{"formula": "rutile tin dioxide", "case": "-2.25% biaxial strain parallel to (100), zero out-of-plane strain", "xc": "HSEsol", "calculated minimum direct band gap [eV]": 3.387, "expt.": "unstrained SnO2 (P42/mnm): band gap 3.5 eV (approximate)"}
{"formula": "CuAg2In2", "sg": "P-3m1", "xc": "vdW-DF2", "remark": "doubtful: it includes the strain energy of another functional's geometry", "formation energy [eV/atom]": 0.26}
{"formula": "Rh5Co", "sg": "P4/mmm", "xc": "PBEsol+DMFT", "largest paramagnetic-state d-shell local moment at long times [Bohr magnetons]": 0.903, "instantaneous d-shell moment (maximum over sites) [Bohr magnetons]": 1.728, "quasiparticle mass renormalisation": 1.627}
{"formula": "BiAsSe3", "sg": "P2_1/m", "xc": "AM05", "remark": "doubtful", "harmonic mean of the directional hole effective masses [m_e]": 0.672}
{"formula": "NpSe", "sg": "Fm-3m", "xc": "PET-OMat-S (machine-learned potential)", "bulk modulus B [GPa]": 70, "expt.": "bulk modulus 60 GPa"}
{"formula": "Pd5S5O3", "sg": "Cm", "xc": "r²SCAN", "formation energy [eV/atom]": -0.25}
{"formula": "Nb4GeC3", "sg": "P6_3/mmc", "xc": "GGA-PBEsol", "electronic DOS in a window of about ±0.4 eV centered on the Fermi energy [states/eV per atom]": 0.411}
{"formula": "Sr2P2O5", "sg": "Immm", "xc": "MACE-MPA-0 (machine-learned potential)", "remark": "doubtful: it relaxed to a cell whose proportions differ from the given one's by over 8%", "V/N [Å³/atom]": 19.7}
{"formula": "Ni2PdSn", "sg": "Ama2", "case": "at 4 GPa", "xc": "DFT-LDA", "calculated bandgap [eV]": 0.00}
{"formula": "tetragonal calcium titanate", "case": "under uniaxial strain of -1.5% in the [001] direction", "xc": "HSE", "V/N [Å³/atom]": 11.1, "expt.": "unstrained CaTiO3 (I4/mcm): volume 11.76 Å³/atom (298 K, diffraction)"}
{"formula": "Pt3Ag2Cu2", "sg": "I4mm", "xc": "GGA-PBEsol", "formation energy [eV/atom]": -0.02}
{"formula": "K2HgGeSe4", "sg": "I-42m", "xc": "GGA-PBEsol", "formation energy [eV/atom]": -0.69}
{"formula": "Mg2SnO4", "sg": "Cmc21", "xc": "r²SCAN", "average electron effective mass [m_e]": 0.32}
{"formula": "Au3Ag6Sn2Bi", "sg": "P3m1", "xc": "PET-OMat-S (machine-learned potential)", "lowest zone-centre optic mode frequency (negative when imaginary) [cm⁻¹]": 13.47}
{"formula": "Heusler FeCo2Ge", "sg": "Fm-3m", "case": "-2% biaxial strain in the (110) plane", "xc": "PBEsol+DMFT", "largest paramagnetic-state d-shell local moment at long times [Bohr magnetons]": 2.528, "instantaneous d-shell moment (maximum over sites) [Bohr magnetons]": 2.727}
{"formula": "cubic perovskite barium titanate", "case": "at 4 GPa", "xc": "r²SCAN", "remark": "doubtful", "harmonic mean of the directional hole effective masses [m_e]": 1.172}